First-principles data

Formula  Space group  System  Theory  Volume per atom [Å3/atom]  expt.
Hg3AlCl4  P-1  -  r2SCAN+D4  27  -
BaAg2TiSe4  #3  -  r²SCAN  30  -
BaMg2Bi2  #164  -  r2SCAN+rVV10  34  volume 33.63 Å³/atom (diffraction)
BiPO4  I-42m  -  r²SCAN  13  BiPO4 (P21/m): volume 13.44 Å³/atom (diffraction)
CsPrTe2  P63/mmc  -  GGA-PBE  43  -
HoNiC2  #38  -  r²SCAN  12  volume 11.90 Å³/atom (diffraction)
MgNiCo3O8  #166  -  r²SCAN  10  -
VSbO4 (vanadium antimonate)  #109  -  r2SCAN+U  11  -
CdZnTe2  I-42d  -  r²SCAN  32  -
Li4UZrN4  P2/m  -  r²SCAN  11  -
Li7Ni4Si4  #215  ISPIN = 1  r²SCAN  12  -
PtCuAl3  P3m1  -  r2SCAN+rVV10  15  -
KCoVO4  #9  -  r2SCAN+U  16  -
Cs2BaOsO6  Fm-3m  -  r²SCAN  18  -
Ba2CaWO6 (barium calcium tungsten oxide)  #87  -  GGA-PBE  15  volume 14.76 Å³/atom (diffraction)
ZnIn2At4  #4  -  r2SCAN+rVV10  40  -
CoWCl5  #67  -  r2SCAN+U+rVV10  26  -
Li2MgGe  #186  -  HSE  17  -
Bi2TeO6  #14  -  GGA-PBE  14  -
Ti3O  #163  -  r²SCAN  14  volume 13.72 Å³/atom (diffraction)
SbSeI (antimony selenide iodide)  #62  -  r²SCAN  36  volume 31.15 Å³/atom (diffraction)
SrBePH  #129  -  r²SCAN  16  -
TlCaI3  #63  -  GGA-PBE  42  -
Cs2UO4 (cesium monouranate)  #139  -  r²SCAN  21  -